CrMo3N4 (space group #187) | DFT (PBEsol) (remark: doubtful) | density of states within about 0.2 eV of the Fermi level: 0.534 states/eV per atom
NiTiSi (space group #189) | DFT (r2SCAN) | volume: 13 Å³/atom; vs experiment: NiTiSi (Pnma): volume = 13.19 Å³/atom (diffraction)
Ge2SnSiO8 (space group #1) | PBE0 | computed band gap: 5.6 eV
alpha-quartz SiO2 (space group P3221), (0001) surface, 7.3 Å film | PBE0@PBE | computed band gap: 6.4 eV; vs experiment: bulk SiO2 (quartz, P3121): band gap = 9.0 eV (approximate)
Mo (space group Im-3m), (110) surface, 13.4 Å film | CHGNet 0.3.0 (machine-learned potential) | surface energy: 1.9 J/m2; vs experiment: Mo (Im-3m): mean surface energy = 1.96 J/m² (at melting point)
CuPt-ordered Ga0.5Al0.5As (11-20), 4.0 Å film | HSE06@PBE | ionization energy: 5.8 eV
TiHf3C2N2 (space group #99) | DFT (PBEsol) (remark: doubtful: it includes the strain energy of another functional's geometry) | energy of formation: -1.5 eV/atom
NiIn4 (space group Ccce), (110) surface, 5.4 Å film | DFT (PBEsol) | mean distance to the nearest neighbour: 2.576 Å | distance between the film's outermost nuclei: 3.049 Å | shortest distance between two atoms: 2.401 Å
Ca2SrPBi, (110) film, about 9 Å thick (on the ordered crystal's own axes), with Sb for the outermost Bi | hybrid DFT (HSE06) | ionization energy: 3.8 eV
Ru2FeSi (space group Fm-3m) | PET-OMat-S (machine-learned potential) | volume: 13 Å³/atom
GeBi2Te4 (space group #166), 2D sheet, 1 layer | DFT (LDA) | energy of formation: -0.1 eV/atom
zircon-type lutetium phosphate | DFT (PBE) | computed widest gap near the Fermi level: 5.749 eV | computed gap between filled and empty levels: 5.749 eV; vs experiment: optical gap = 8.6 eV (host exciton creation energy)
calcite-type gallium borate (space group #167), neutral hydrogen interstitial (H_i), 40-atom cell | DFT (PBEsol) | computed widest gap near the Fermi level: 4.106 eV | computed gap between filled and empty levels: 0.000 eV
2H-TaS2 (space group P63/mmc), sheet, 1 layer | PBE+D3(BJ) | energy of formation: -1.1 eV/atom
rock-salt cesium fluoride (110), 8.4 Å film | SevenNet-0+D3(BJ) (machine-learned potential) | surface energy: 0.4 J/m2
orthorhombic SnAg3 (001), 15.8 Å film | optB88-vdW | work function: 4.3 eV
ordered W0.125Mo0.875N (space group #25), tantalum-for-molybdenum substitution (Ta_Mo) (site 3 of 5), 1 in 14 | DFT (r2SCAN) | substitution energy: -1.3 eV
WMnCo2P2 (space group #31) | DFT (PBE) | density of states within about 0.4 eV of the Fermi level: 0.719 states/eV per atom | spin polarisation near the Fermi level: 2.17 % | largest spin moment on one atom: 2.882 μB | energy of mixing from CoWP and CoMnP in the Pnma structure: 24.43 meV/atom
CuSe2 (space group Pa-3), (110) surface, 6.6 Å film | DFT (PBE) | mean distance to the nearest neighbour: 2.385 Å | distance between the film's outermost nuclei: 6.393 Å | shortest distance between two atoms: 2.365 Å
B20 nickel monosilicide (001), 11.2 Å film | DFT (PBEsol) | mean distance to the nearest neighbour: 2.310 Å | distance between the film's outermost nuclei: 9.871 Å | shortest distance between two atoms: 2.249 Å
beta-GaAlO3 (space group #12) | DFT (LDA) | volume: 10 Å³/atom
BST50 (space group #160), fluorine-for-oxygen substitution (F_O) (5-fold site), 1 in 18 | DFT (PBEsol) | lattice constant a: 5.598 Å | lattice constant c: 13.70 Å | mean distance from the doped site to its 2 nearest neighbours: 2.175 Å | change in volume per atom: 0.227 %
BaAsBr (010) (space group #9), 9.8 Å film | hybrid DFT (HSE06) (remark: doubtful: the cells may differ in a second way, such as a distortion that only some of them made, so their differences needn't come from the stated change) | computed smallest direct gap: 0.926 eV
WOs2Al (space group Fm-3m), Ge substituting for Al, 1 in 8 | PET-MAD-S 1.6 (machine-learned potential) | substitution energy: 2.3 eV